1. 33R-SiC, (10-10) plane strained biaxially by -1.2%: Vashishta (force field) volume 10.1 Å3/atom [experiment: unstrained SiC (P3m1): volume 10.34 Å³/atom (diffraction)]
2. trigonal Ru3Mo2 [P3m1]: MACE-MPA-0 (machine-learned potential) volume 14.6 Å3/atom
3. monoclinic ordered PbS0.25Se0.5Te0.25 [P2/m]: r2SCAN meta-GGA volume 30.1 Å3/atom
4. orthorhombic ordered Mg0.4Cd0.6S0.6Se0.4 [Imm2], -1% [001] uniaxial strain: r2SCAN meta-GGA volume 25.5 Å3/atom
5. Hf3TiS6Se2 [C2/m]: rev-vdW-DF2 volume 21.9 Å3/atom
6. monoclinic In2Ag4Ca3 [C2/m], +2.4% [100] uniaxial strain: r2SCAN meta-GGA volume 24.8 Å3/atom
7. orthorhombic AlPd6Hf [Cmmm], Cmmm atomic arrangement: DFT (PBEsol) volume 14.9 Å3/atom
8. orthorhombic Zn5Ag [Cmmm]: DFT (PBEsol) volume 14.4 Å3/atom